PET-OMat-S (machine-learned potential) gives Ni6SiGe (P4/mmm) (+2% uniaxial strain along [100], other dimensions held) a strain-induced change in total energy of 3.987 meV per atom and a uniaxial stress σ (positive in tension) of 5.633 GPa.
AM05 predicts that orthorhombic HfRu4Ge3 (Pmmm, orthorhombic) has an electronic density of states near the Fermi level (within about 0.2 eV) of 0.213 states/eV per atom.
r2SCAN predicts that tetragonal Cd3Lu4Ga (P4/mmm, tetragonal) has a reflectance R at λ = 589 nm of 58.57 %, a real refractive index (589 nm) of 2.760, an extinction coefficient at 589 nm of 3.537, a real refractive index (193 nm) of 1.438 and an extinction coefficient at 193 nm of 1.677.
rev-vdW-DF2 gives rhombohedral Sn5Se6 (R-3m, rhombohedral) (on the lattice of Sn5Te6) an electronic density of states near the Fermi level (within about 0.4 eV) of 0.522 states/eV per atom.
TASK predicts that orthorhombic LaWO4 (Cmmm, orthorhombic) has an electronic density of states near the Fermi level (within about 0.2 eV) of 0.383 states/eV per atom.
r2SCAN+D4 gives tetragonal CFN (I4mm, tetragonal) (remark: doubtful: it includes the strain energy of another functional's geometry) a formation energy from the elements of -0.07 eV/atom.
r2SCAN+rVV10 predicts that orthorhombic CoIrAgCu (Pmm2, orthorhombic) has an average volume per atom of 13.6 Å³/atom.
MACE-MPA-0 (machine-learned potential) gives trigonal W5SiN6 (P3m1, trigonal) a single-crystal elastic constant C44 of 74.20 GPa, a ν_VRH of 0.329, a polycrystalline longitudinal sound velocity of 5.405 km s⁻¹, a speed of sound (shear waves, polycrystal) of 2.731 km s⁻¹ and a Θ_D (elastic) of 403.9 K.
r2SCAN+rVV10 gives tetragonal LiZrPdAl (P4/nmm, tetragonal) a computed energy gap of 0.00 eV.
SOGGA predicts that InGa3P4 (P3m1) has a computed direct band gap of 0.843 eV.
PBEsol gives CsGeF3 (R3c) a single-crystal elastic constant C13 of 5.58 GPa, a single-crystal elastic constant C33 of 35.19 GPa, a single-crystal elastic constant C44 of 4.15 GPa, a ν_VRH of 0.337, a polycrystalline longitudinal sound velocity of 2.133 km s⁻¹ and a speed of sound (shear waves, polycrystal) of 1.059 km s⁻¹.
HSE06+D3(BJ) predicts that TlGaSTe (P3m1) (remark: doubtful: it includes the strain energy of another functional's geometry) has a formation energy from the elements of -0.28 eV/atom.
GFN1-xTB (tight binding) predicts that monoclinic Si2C3 (C2/m, monoclinic) (+2% uniaxial strain along [100], other dimensions held) has a strain-induced change in total energy of 4.482 meV per atom and a uniaxial stress σ (positive in tension) of 5.576 GPa.
HSE06 predicts that Sc2FeCo3 (R-3m) (remark: doubtful: it includes the strain energy of another functional's geometry) has a formation energy from the elements of -0.22 eV/atom.
PET-MAD-S 1.6 (machine-learned potential) gives hexagonal ordered InSb0.5As0.5 (P-6m2, hexagonal) an average volume per atom of 25.8 Å³/atom.
LDA (VWN) gives tetragonal Ti3Co4 (I4/mmm, tetragonal) a computed energy gap of 0.00 eV.
vdW-DF-C09 predicts that monoclinic TiPtS4 (P2/m, monoclinic) has a computed energy gap of 0.39 eV.
PBEsol predicts that hexagonal LaDyNi4Ga2 (P-6m2, hexagonal) has a magnetic moment per atom of 0.60 Bohr magnetons per atom.
TASK gives PbSnS2 (Amm2) (remark: doubtful: the k-points may have missed a band edge, or a crossing of bands) a computed direct band gap of 1.963 eV.
PET-OMat-S (machine-learned potential) gives mu-Nb6Co7 (R-3m, rhombohedral) (-1% uniaxial strain along [0001]) an average volume per atom of 13.7 Å³/atom.
LDA gives orthorhombic ordered Hf0.5Zr0.5O2 (Cmmm, orthorhombic) (remark: doubtful: it includes the strain energy of another functional's geometry) a formation energy from the elements of -3.84 eV/atom.
vdW-DF-cx predicts that rhombohedral SnNS3 (R-3, rhombohedral) (-2.4% uniaxial strain along [11-20]) has an electronic density of states near the Fermi level (within about 0.2 eV) of 0.235 states/eV per atom.
MS-PBEl predicts that rhombohedral ordered AlP0.2As0.8 (R-3m, rhombohedral) has an electronic density of states near the Fermi level (within about 0.2 eV) of 0.331 states/eV per atom.
PBEsol predicts that body-centered cubic Sr (+0.75% biaxial strain in the (111) plane) has an average volume per atom of 51.8 Å³/atom. Experimentally, unstrained Sr (Fm-3m) has a volume of 56.32 Å³/atom (diffraction).
r2SCAN predicts that NaCl-type YSe (at 3 GPa) has an average volume per atom of 23.1 Å³/atom. As measured, YSe (Fm-3m) at ambient pressure has a volume of 23.19 Å³/atom (diffraction).
SevenNet-0 (machine-learned potential) gives rhombohedral Ba2CoB2O6 (R-3m, rhombohedral) (+2.4% biaxial strain in the (0001) plane) an average volume per atom of 13.4 Å³/atom.
PBEsol+SOC gives tetragonal Co2VGeSi2 (P4/mmm, tetragonal) an electronic density of states near the Fermi level (within about 0.2 eV) of 0.769 states/eV per atom, a highest spin moment of any atom of 0.239 Bohr magnetons and a largest magnitude of the atomic orbital moment μ_L of 0.012 Bohr magnetons.
HSE06 gives AgCr4MnSe8 (F-43m) (-1.6% biaxial strain in the (001) plane) a computed energy gap of 0.00 eV.
optB88-vdW+SOC predicts that trigonal Cs2RuF6 (P-3m1, trigonal) has a magnetic moment per atom of 0.22 Bohr magnetons per atom.
PBEsol predicts that triclinic Ag4CdHgSn2S4Se4 (P1, triclinic) (at 3 GPa) has an average volume per atom of 23.7 Å³/atom.
SCAN+rVV10 predicts that GaInAl2N4 (C2/m) (on the lattice of ScInAl2N4) has a computed direct band gap of 2.343 eV.
PBEsol predicts that rhombohedral In4Ga3P3As4 (R3m, rhombohedral) (at 6 GPa) (remark: doubtful: the gap is so narrow that the bands may be inverted) has a hole effective mass (harmonic mean over directions) of 0.101 m₀.